compound  space group  system  functional  remark  result  experimental value
monoclinic CsKNH<sub>5</sub>  Cm  -  HSE06 hybrid DFT  -  computed E<sub>g</sub>^dir 4.395 eV  -
tetragonal AuTlTe<sub>2</sub>  I-42d  -  PET-MAD-S 1.6 (machine-learned potential)  without LO-TO splitting  highest optical phonon frequency at Γ 136 cm⁻¹  -
orthorhombic Zn<sub>4</sub>SnTe<sub>5</sub>  Imm2  -  PET-OMat-S (machine-learned potential)  -  frequency of the lowest Γ-point optical mode (negative values denote imaginary frequencies) 24.17 cm⁻¹  -
hexagonal YGe<sub>2</sub>  P6/mmm  -  HSE06 hybrid DFT  -  electronic density of states near the Fermi level (within about 0.2 eV) 0.382 states/eV per atom; average Fermi velocity 8.659 10⁵ m/s  -
rhombohedral MgCdSeTe  R3m  -1% biaxial strain parallel to (10-10)  DFT (PBEsol)  without LO-TO splitting  highest optical phonon frequency at Γ 250 cm⁻¹  -
Pt5Ga3  Pbam  -3% uniaxial strain along [001]  r2SCAN meta-GGA  -  maximum distance from Ga to its first-shell neighbors 3.105 Å; mean transverse normal strain 1.458 %  -
monoclinic Sr<sub>2</sub>V<sub>2</sub>O<sub>7</sub>  C2/m  -  PET-OMat-S (machine-learned potential)  without LO-TO splitting  highest optical phonon frequency at Γ 885 cm⁻¹  -
orthorhombic WPtGe  Pnma  keeping the TiPtGe lattice  r2SCAN+SOC  -  computed band gap 0.0 eV  -
trigonal YGeTaO<sub>6</sub>  P312  -3% biaxial strain parallel to (0001)  DFT (PBEsol)  doubtful  m<sub>e</sub>* 0.71 m_e  -
monoclinic B<sub>6</sub>As<sub>5</sub>Sb  Pm  -3% biaxial strain parallel to (100)  HSE06 hybrid DFT  -  computed band gap 1.1 eV  -
cubic UCo<sub>4</sub>Al  F-43m  -  HSE06 hybrid DFT  -  computed band gap 0.0 eV  -
WAgCoCu  F-43m  -  MGGAC  -  average Fermi velocity 3.346 10⁵ m/s; spin polarization near E<sub>F</sub> -33.05 %  -
rhombohedral CaCrH<sub>6</sub>  R-3  -  DFT-LDA  -  electronic density of states near the Fermi level (within about 0.2 eV) 0.164 states/eV per atom; spin polarization near E<sub>F</sub> 14.47 %; maximum spin magnetic moment on a single atom 2.413 μB  -
trigonal V<sub>2</sub>TiSi<sub>2</sub>C<sub>5</sub>  P3m1  -  r2SCAN meta-GGA  -  lattice constant a 3.151 Å; length of lattice vector c 13.18 Å; crystal density 3.899 g/cm³; mean nearest-neighbor separation 1.913 Å; shortest C–X distance (X in the first shell) 1.859 Å; maximum distance from C to its first-shell neighbors 2.098 Å  -
C13H9NSe  P212121  at 1 GPa  rVV10  -  mean atomic volume 10 Å³/atom  C13H9NSe (P212121) at ambient pressure: volume 10.91 Å³/atom (163 K, diffraction)
La6WO12  R-3  -  evGW0@PBEsol  -  computed band gap 5.3 eV  -
intermetallic NdRh₂Cd  #51  -  PBEsol+SOC  4f levels left out  computed band gap 0.0 eV  -
orthorhombic Lu<sub>2</sub>S<sub>3</sub>  Pnma  +2% [001] uniaxial strain  HSE06 hybrid DFT  -  computed E<sub>g</sub>^dir 1.577 eV  -
orthorhombic IrF<sub>4</sub>  Fdd2  P = 7.5 GPa  SCAN+rVV10  -  maximum spin magnetic moment on a single atom 0.694 μB  -
orthorhombic CIN  Pmmn  -  DFT-LDA  -  E<sub>form</sub> 0.5 eV atom⁻¹  CIN (R3m): formation enthalpy 166.1 kJ/mol (298.15 K)
monoclinic Pd<sub>4</sub>Ag<sub>5</sub>  C2/m  -  SCAN  -  R at 589 nm 58.78 %; n(589 nm) 2.419; extinction coefficient κ (λ = 589 nm) 3.433; n(193 nm) 0.983; extinction coefficient κ (λ = 193 nm) 1.344  -
orthorhombic Cl  Cmce  P = 6 GPa  DFT-LDA  -  mean atomic volume 19 Å³/atom  Cl (Cmce) at ambient pressure: volume 28.35 Å³/atom (100 K, diffraction)
tetragonal Mn<sub>4</sub>NbGa<sub>3</sub>  I4/mmm  -  MS1  -  electronic density of states near the Fermi level (within about 0.2 eV) 0.424 states/eV per atom; spin polarization near E<sub>F</sub> -9.73 %; maximum spin magnetic moment on a single atom 3.345 μB  -
MnAu8Cu2  C2/m  +1.5% biaxial strain in the (100) plane, other dimensions held  HSE06 hybrid DFT  -  electronic density of states near the Fermi level (within about 0.4 eV) 0.245 states/eV per atom; spin polarization near E<sub>F</sub> -1.91 %; maximum spin magnetic moment on a single atom 4.523 μB  -
triclinic Zn<sub>2</sub>CdHg<sub>2</sub>Se<sub>2</sub>Te<sub>3</sub>  P1  P1-ordered, unlike-pair fraction 54%  HSE06 hybrid DFT  doubtful: it includes the strain energy of another functional's geometry  total energy with respect to the Cm configuration with 54% unlike-atom pairs -0.092 meV/atom  -
rhombohedral In<sub>4</sub>Te<sub>2</sub>SeS  R3m  -  rVV10  -  mean atomic volume 33 Å³/atom  -
Ti5Mg2  C2/m  +1.5% uniaxial strain along [010]  DFT (PBEsol)  -  electronic density of states near the Fermi level (within about 0.2 eV) 1.292 states/eV per atom; strain energy 0.513 meV/atom; σ<sub>uniaxial</sub> (tensile > 0) 0.897 GPa  -
Cs2GeCl5Br  I4mm  -  DFT-LDA  doubtful: it includes the strain energy of another functional's geometry  E<sub>form</sub> -1.8 eV atom⁻¹  -
C4H5N3O2  P1  +3% uniaxial strain along [100]  HSE06+D3  -  lattice constant a 4.133 Å; unit-cell edge length b 5.686 Å; length of lattice vector c 5.905 Å; crystal density 1.577 g/cm³; mean nearest-neighbor separation 1.169 Å; shortest N–X distance (X in the first shell) 1.227 Å  C4H5N3O2 (P1): a = 3.898, b = 5.723, c = 6.267 Å (single crystal, 104.8 K, single-crystal X-ray diffraction, on the paper's own axes)
tetragonal Co<sub>8</sub>Li<sub>3</sub>ZnGe<sub>4</sub>  I4/mmm  -  r2SCAN meta-GGA  -  electronic density of states near the Fermi level (within about 0.4 eV) 0.471 states/eV per atom; Hill-averaged shear modulus G<sub>H</sub> 88.04 GPa; E<sub>VRH</sub> 217.1 GPa; elastic stiffness c11 253.0 GPa; elastic stiffness c12 120.7 GPa; elastic stiffness c13 77.81 GPa  -
tetragonal MnTe  P4/nmm  keeping the CoTe lattice  r2SCAN-L  -  electronic density of states near the Fermi level (within about 0.2 eV) 1.268 states/eV per atom; average Fermi velocity 2.245 10⁵ m/s; spin polarization near E<sub>F</sub> -51.65 %; maximum spin magnetic moment on a single atom 2.426 μB  unstrained MnTe (NiAs type, P63/mmc): ordered moment 5 μB (for Mn)
tetragonal CaFeNiSi<sub>2</sub>  I-4m2  -1% biaxial strain parallel to (001)  HSE06 hybrid DFT  -  mean atomic volume 15 Å³/atom  -